Crystal	Space group	Case	Theory	Remark	Result	experimental value
potassium phosphide (K4P3)	Cmcm	-	GGA-PBE	-	density of states within about 0.4 eV of the Fermi level 0.264 states/eV per atom	-
Cr2VWMn4	R-3m	+2.25% biaxial strain in the (0001) plane, other dimensions held	LDA+SOC	-	density of states within about 0.2 eV of the Fermi level 1.472 states/eV per atom	-
hexagonal GeMnNi	P63/mmc	+3% uniaxial strain parallel to [1-100]	RPBE	-	density of states within about 0.2 eV of the Fermi level 0.721 states/eV per atom; spin polarisation near the Fermi level -23.63 %; largest spin moment on one atom 3.038 μB; energy relative to the unstrained cell 5.904 meV/atom; uniaxial stress, positive in tension 4.657 GPa	-
In3Ga4AlSe8	P3m1	+1% uniaxial strain along [1-100]	PBE+D3(BJ)	-	volume 26.3 Å³ per atom	-
barium lead hafnium oxide (BaPbHf2O6)	P4/mmm	under biaxial strain of -2.4% in the (001) plane	GGA-PBE	-	energy relative to the unstrained cell 19.86 meV/atom; mean in-plane stress, positive in tension -9.539 GPa	-
hafnium zirconium oxide (HfZr3O8)	P-4m2	under biaxial strain of +3% in the (001) plane	GGA-PBEsol	-	strain normal to the (001) plane -1.054 %	-
Pb5S2Se2Te	I-4m2	-	GGA-PBEsol	doubtful: it relaxed to a cell whose proportions differ from the given one's by over 8%	calculated band gap 0.00 eV	-
Mn4FeNiB4	C2/m	on the lattice of W4FeNiB4	GGA-PBE	-	magnetic moment 1.15 μB per atom	-
Al2InN8Sc3Y2	Pmm2	shear strain of +1.8% between the [100] and [010] directions	r²SCAN	-	electron effective mass 0.36 electron masses	-
AsBaFZn	P4/nmm	-2.4% uniaxial strain parallel to [100]	GGA-PBEsol	-	energy relative to the unstrained cell 3.714 meV/atom; uniaxial stress, positive in tension -2.430 GPa	-
CHfN3Ti3	Amm2	-	rVV10	doubtful: it includes the strain energy of another functional's geometry	formation energy -1.51 eV per atom	-
Ruddlesden–Popper KLaO4Ti	-	+2% biaxial strain in (001), no Poisson relaxation	CHGNet 0.3.0 (machine-learned potential)	-	energy relative to the unstrained cell 7.034 meV/atom; mean in-plane stress, positive in tension 3.568 GPa	-
bismuth-IV	Cmce	under biaxial strain of +0.75% in the (100) plane	GGA-PBEsol	-	volume 30.9 Å³ per atom	unstrained Bi (R-3m): volume 34.99 Å³/atom (4 K, diffraction)
scandium indium oxide (ScIn3O6)	R3	-	GGA-PBEsol	-	electron effective mass 0.27 electron masses	-
rubidium hexafluorohafnate	P-3m1	-	RPBE	-	volume 20.1 Å³ per atom	volume 17.43 Å³/atom (diffraction)
Ge2Si	P3m1	-	WC	-	calculated band gap 0.35 eV	-
cadmium telluride	P63/mmc	-	DFT-LDA	-	mean Fermi velocity 5.103 10⁵ m/s; shear modulus (Hill average) 15.23 GPa; Young's modulus (Hill average) 42.33 GPa; energy relative to the wurtzite structure 80.35 meV/atom; Poisson's ratio (Hill average) 0.390; longitudinal speed of sound in a polycrystal 3.365 km/s	CdTe (F-43m): shear modulus 14.2 GPa; CdTe (cubic, F-43m): Young's modulus 36.52 GPa; CdTe (zincblende, F-43m): Poisson's ratio 0.41, longitudinal speed of sound 3.4 km/s (300 K)
AgCdSb3	I4mm	-	rVV10	-	density 7.105 g/cm³; mean distance to the nearest neighbour 2.954 Å; lattice constant a 4.018 Å; lattice constant c 16.95 Å; mean distance from the Ag site to its 10 nearest neighbours 3.164 Å	-
marcasite-type cobalt diantimonide	-	-	PET-OMat-S (machine-learned potential)	-	formation energy -0.15 eV per atom	CoSb2 (P21/c): formation enthalpy -54 kJ/mol (298 K)
LaHg2 intermetallic	P6/mmm	-	GGA-PBE	-	volume 27.3 Å³ per atom	volume 25.83 Å³/atom (diffraction)
AsGa6P5	Pmm2	under biaxial strain of -0.8% in the (100) plane	GGA-PBE	-	energy relative to the unstrained cell 1.644 meV/atom; mean in-plane stress, positive in tension -1.400 GPa	-
iron monosilicide	P63/mmc	initialized in the NiAs-type phase	GGA-PBE	doubtful: it includes the strain energy of another functional's geometry	energy relative to the P213 structure 175.4 meV/atom	-
lanthanum yttrium scandium oxide (LaYSc2O6)	P-3m1	-	MACE-MPA-0 (machine-learned potential)	without LO-TO splitting	highest zone-center phonon 676 cm⁻¹	-
titanium nickel silicide (TiNiSi4)	P2/c	-	MACE-MPA-0 (machine-learned potential)	-	volume 13.3 Å³ per atom	-